{"compound": "PbO", "space_group": "Pmn21", "method": "evGW@r²SCAN", "computed band gap [eV]": 2.30, "experiment": "PbO (tetragonal alpha-PbO, P4/nmm): band gap 1.9 eV (optical measurement)"}
{"compound": "Nb5MoCN5", "space_group": "P3m1", "method": "DFT-HSE06", "density of states within about 0.4 eV of the Fermi level [states/eV per atom]": 0.192}